Calculated properties

HSE03 run on Co6HfZrTiSi6 (#42) finished: DOS near EF (about ±0.4 eV) = 0.339 states/eV per atom
PBEsol run on Sm2CrMoO8 (I-4m2) finished: DOS near EF (about ±0.4 eV) = 1.371 states/eV per atom, spin polarization P close to the Fermi level = 97.84 %, largest local magnetic moment (spin contribution) = 5.283 μB
HISS run on Ti2TaNbCo2Al10 (#139) finished: DOS near EF (about ±0.4 eV) = 0.380 states/eV per atom
SCAN+rVV10 run on Nb2SSeTe2 (P3m1), -0.5% biaxial strain in the (0001) plane finished: DOS near EF (about ±0.4 eV) = 0.733 states/eV per atom
PBEsol run on Ba3TaTi2O9 (#164) finished: DOS near EF (about ±0.4 eV) = 0.210 states/eV per atom
r²SCAN run on CeY3Rh4P4 (#5), -1% equibiaxial strain in (001) (remark: doubtful: the average over energy may be far from the value at the Fermi level itself, and can even change the other way) finished: DOS near EF (about ±0.4 eV) = 0.837 states/eV per atom
HSE06 run on Au6Sn5 (#15), under biaxial strain of +1.5% in the (001) plane, other dimensions fixed finished: DOS near EF (about ±0.4 eV) = 0.342 states/eV per atom, strain energy per atom = 5.107 meV per atom, half-trace of the in-plane stress tensor (compression negative) = 2.321 GPa
PBEsol run on Fe2Se3 (#148), spin polarisation off finished: DOS near EF (about ±0.4 eV) = 1.175 states/eV per atom, energy relative to the ferromagnetically initialized state = 2.63 meV per Fe atom
SOGGA11 run on paramontroseite VO2 (#62), -0.8% equibiaxial strain in (010) finished: DOS near EF (about ±0.4 eV) = 0.581 states/eV per atom, spin polarization P close to the Fermi level = 78.18 %, largest local magnetic moment (spin contribution) = 0.980 μB
TASK run on SnPt3Te8 (#10) finished: DOS near EF (about ±0.4 eV) = 0.269 states/eV per atom
MS-B86bl run on In4Sn4Bi3Sb (#215), pressurized to 2 GPa (remark: doubtful) finished: DOS near EF (about ±0.4 eV) = 0.325 states/eV per atom
PBEsol run on CrAgNi2 (#22) finished: DOS near EF (about ±0.4 eV) = 1.022 states/eV per atom, largest local magnetic moment (spin contribution) = 2.572 μB
r²SCAN run on MgPtSi (#62) finished: DOS near EF (about ±0.4 eV) = 0.282 states/eV per atom
HSE06 run on URh2Si2 (#69) finished: DOS near EF (about ±0.4 eV) = 0.334 states/eV per atom, largest local magnetic moment (spin contribution) = 2.078 μB [lab value: URh2Si2 (ThCr2Si2 type, I4/mmm): ordered moment = 1.95 μB (for U)]
r2SCAN+SOC run on Ta3O8 (Pmma), +0.75% uniaxial strain along [010] finished: DOS near EF (about ±0.4 eV) = 0.418 states/eV per atom
HISS run on Mg3HfTi2Ag6 (#65), under uniaxial strain of -1% in the [100] direction finished: DOS near EF (about ±0.4 eV) = 0.391 states/eV per atom, spin polarization P close to the Fermi level = 6.95 %, largest local magnetic moment (spin contribution) = 1.294 μB
r²SCAN run on Mn2Ni5Si (#55) finished: DOS near EF (about ±0.4 eV) = 0.422 states/eV per atom, spin polarization P close to the Fermi level = -1.71 %, largest local magnetic moment (spin contribution) = 3.704 μB
r2SCAN+rVV10 run on Sr3Fe2O4Cl2 (#139) finished: DOS near EF (about ±0.4 eV) = 0.226 states/eV per atom, spin polarization P close to the Fermi level = -67.09 %, largest local magnetic moment (spin contribution) = 3.452 μB [lab value: ordered moment = 2.82 μB (for Fe)]
PBEsol run on Ba3Ta2O3S4 (#173) finished: DOS near EF (about ±0.4 eV) = 0.300 states/eV per atom
AM05 run on ZrMoSn2S8 (C2/m), -1.2% uniaxial strain along [100] finished: DOS near EF (about ±0.4 eV) = 0.457 states/eV per atom
LDA run on CrRh3 (#221), parallel spin alignment finished: DOS near EF (about ±0.4 eV) = 0.984 states/eV per atom, spin polarization P close to the Fermi level = 32.28 %, largest local magnetic moment (spin contribution) = 1.405 μB
LDA run on Zr2Si (#62), -1.2% equibiaxial strain in (001) finished: DOS near EF (about ±0.4 eV) = 1.015 states/eV per atom
LDA run on MnSnSe4 (P2/m), spins up-up-down-down finished: DOS near EF (about ±0.4 eV) = 0.499 states/eV per atom, largest local magnetic moment (spin contribution) = 2.421 μB
SCAN run on SrCaPt6Ga4 (#191) (remark: doubtful) finished: DOS near EF (about ±0.4 eV) = 0.237 states/eV per atom
WC run on Cd5HgO6 (#12) finished: DOS near EF (about ±0.4 eV) = 0.298 states/eV per atom
OFR2 run on Mg6Pd8SbAs (P2/m), +1% biaxial strain in the (001) plane finished: DOS near EF (about ±0.4 eV) = 0.346 states/eV per atom
WC run on SrCaCu4O6 (#25) finished: DOS near EF (about ±0.4 eV) = 0.299 states/eV per atom
r²SCAN run on CoAl6Ge2 (#189), P-62m chemical order, 50% hetero-pairs finished: DOS near EF (about ±0.4 eV) = 0.228 states/eV per atom
r²SCAN run on IrCoNi2Al4 (#25) finished: DOS near EF (about ±0.4 eV) = 0.450 states/eV per atom
r2SCAN+rVV10 run on Sr4Ru2CoNiSi4 (Aem2) finished: DOS near EF (about ±0.4 eV) = 0.602 states/eV per atom, energy per atom referenced to the I-42m atomic arrangement = 9.984 meV per atom
SOGGA run on Zr3Ni4Ge4 (#71), +2.4% equibiaxial strain in (001) finished: DOS near EF (about ±0.4 eV) = 0.454 states/eV per atom
LDA run on TaSn3S5Te3 (#156) finished: DOS near EF (about ±0.4 eV) = 0.578 states/eV per atom